Simulation summary

According to DSH, alpha-BiFeO3 (+1% biaxial strain in the (10-10) plane) has a net magnetic moment μ of 0.00 Bohr magnetons per atom. Measurements on BiFeO3 (perovskite) find a saturation moment per atom of 0.01 μB (in a saturating field, 5 K, weak ferromagnetism of canted antiferromagnet, epitaxial film, SQUID magnetometry). According to GGA-PBEsol, Zr3Mn2Pd (P4/mmm) (remark: without LO-TO splitting) has an ω_max(Γ) of 255 1/cm. At the DD-r2SCANH+SOC level, GaO6Y3 (Cmc21) shows a theoretical bandgap energy of 6.66 eV. Experimentally, it has a band gap of 5.49 eV (powder, UV-visible absorption). At the GGA-PBEsol level, AgAs2In (P2/m) shows a volume per atom of 21.7 A^3/atom. At the HSE06 hybrid DFT level, BS3Y (C2/m) (remark: without LO-TO splitting) shows an ω_max(Γ) of 709 1/cm. At the GGA-PBEsol level, CoLaSi (P4/nmm) shows a near-Fermi-level density of states (DOS, window half-width ≈ 0.2 eV) of 0.516 states/eV per atom, a spin polarization around the Fermi energy of 37.04 % and a maximum spin magnetic moment on a single atom of 0.350 μB. According to r2SCAN meta-GGA, ClHfS2Tl (P21/m) has a minimum first-shell coordination distance d_min of S of 2.504 Å and a longest center-to-vertex distance in the S coordination polyhedron of 2.599 Å. According to HSE06 hybrid DFT, purple plague (AuAl2) (Fm-3m) (+2.4% biaxial strain in the (001) plane, other dimensions held) has a theoretical bandgap energy of 0.00 eV. Measurements on unstrained AuAl2 (Fm-3m) find a band gap of 0 eV (a metal, no gap).